Computed values

In3AlN2As2 (R3m, no. 160) was studied in DFT (PBEsol), where its mean density of states in a window of roughly ±0.2 eV centred on EF equals 0.094 states/eV per atom.
Within HSEsol, In2Ge (C2/m, no. 12) is found to have a mean density of states in a window of roughly ±0.2 eV centred on EF of 0.362 states/eV per atom.
Within LDA+SOC, PtNi (R-3m, no. 166) (+1% biaxial strain in (11-20), no Poisson relaxation) is found to have a mean density of states in a window of roughly ±0.2 eV centred on EF of 1.668 states/eV per atom, a maximum site-projected spin moment of 0.704 Bohr magnetons and a max. abs. orbital moment on a single atom of 0.068 Bohr magnetons. Measurements on unstrained Ni0.5Pt0.5 (alloy, Fm-3m) find an ordered moment of 0.28 μB (for Ni, magnetic diffuse neutron scattering).
Within optB86b-vdW, Ga3B2NAs4 (R3m, no. 160) is found to have a mean density of states in a window of roughly ±0.2 eV centred on EF of 0.068 states/eV per atom.
Within r²SCAN+D3(BJ), Ti2PdAl3 (R-3m, no. 166) (lattice parameters set to Zr2PdAl3 values) is found to have a mean density of states in a window of roughly ±0.2 eV centred on EF of 0.498 states/eV per atom, a near-EF spin polarization of -12.97 % and a maximum site-projected spin moment of 1.085 Bohr magnetons.
HfAg2 (P4/nmm, no. 129) was studied in DFT (LDA) (remark: doubtful), where its mean density of states in a window of roughly ±0.2 eV centred on EF equals 0.247 states/eV per atom.
Ti3Mg2 (R-3m, no. 166) was studied in DFT (r2SCAN), where its mean density of states in a window of roughly ±0.2 eV centred on EF equals 1.037 states/eV per atom, its near-EF spin polarization equals -3.70 % and its maximum site-projected spin moment equals 1.062 Bohr magnetons.
Within rSCAN, HfTiMoNi (P4mm, no. 99) is found to have a mean density of states in a window of roughly ±0.2 eV centred on EF of 0.827 states/eV per atom and an average band velocity magnitude at EF of 3.523 10⁵ m/s.
Ta3ZrW2 (P4/mmm, no. 123) (lattice parameters set to Ta3NbW2 values) was studied in HSE12, where its mean density of states in a window of roughly ±0.2 eV centred on EF equals 0.701 states/eV per atom.
Nd3SiN (Pm-3m) was studied in hybrid DFT (HSE06) (remark: doubtful: the cell isn't fully relaxed), where its mean density of states in a window of roughly ±0.2 eV centred on EF equals 0.549 states/eV per atom, its near-EF spin polarization equals 28.23 % and its maximum site-projected spin moment equals 3.076 Bohr magnetons.
Within r²SCAN+rVV10, NbRuIrCo (Pmmm, no. 47) (-1.6% biaxial strain parallel to (001)) is found to have a mean density of states in a window of roughly ±0.2 eV centred on EF of 0.779 states/eV per atom, an average band velocity magnitude at EF of 4.254 10⁵ m/s, a strain-induced change in total energy of 10.86 meV/atom and an average in-plane normal stress (+ tensile, − compressive) of -8.082 GPa.
Within DFT (r2SCAN), Ag2In2SnSb (P-4m2, no. 115) is found to have a mean density of states in a window of roughly ±0.2 eV centred on EF of 0.361 states/eV per atom, a polarization-averaged intraband plasma energy of 6.399 eV, an intraband plasma energy for polarisation parallel to the basal plane of 6.427 eV, a Drude plasma energy ħω_p along the c axis of 6.344 eV, a ⟨ρλ⟩ (orientational average) of 13.16 10⁻¹⁶ Ω m² and a ρλ perpendicular to the c-axis of 13.01 10⁻¹⁶ Ω m².